| Crystal | Symmetry | Method | Volume [Å³ per atom] | observed |
|---|---|---|---|---|
| Li2CuAgGa4S8 | Amm2 | DFT-PBEsol | 19.8 | - |
| Cu5Ag3 intermetallic | I4/mmm | DFT-PBEsol | 13.4 | - |
| indium phosphide InP | - | DFT-PBE | 26.3 | volume = 25.27 Å³/atom (diffraction) |
| Sb2Te3 | C2/m | PBE+D3(BJ) | 32.1 | Sb2Te3 (R-3m): volume = 31.24 Å³/atom (diffraction) |
| 2H-MoTe2 | P6_3/mmc | DFT (LDA) | 23.7 | volume = 24.96 Å³/atom (diffraction) |
| Au2In3Sn intermetallic | R-3m | DFT-PBEsol | 23.6 | - |
| zirconium hafnium titanium oxide ZrHfTi2O8 | P2 | MACE-MPA-0 (machine-learned potential) | 13.2 | - |
| Cd3STe2 | Cm | DFT (LDA) | 30.1 | - |
| Sr2HfZrO6 | R3m | DFT-PBEsol | 14.0 | - |
| Mg4SiGe | R-3m | PET-OMat-S (machine-learned potential) | 21.7 | - |
| Cd2SeTe | P3m1 | bond-order (force field) | 30.7 | - |
| wolframite-type ScNbO4 | P2/c | DFT-PBEsol | 11.5 | - |
| BSb | F-43m | RPBE | 19.1 | - |
| LiSrB3S6 | Cc | DFT-PBE | 21.8 | volume = 20.75 Å³/atom (diffraction) |
| α-cristobalite GeO2 | P41212 | PET-MAD-S 1.6 (machine-learned potential) | 14.7 | GeO2 (P42/mnm): volume = 9.26 Å³/atom (diffraction) |
| Ga2S2Te | I4_1md | DFT-PBE | 27.0 | - |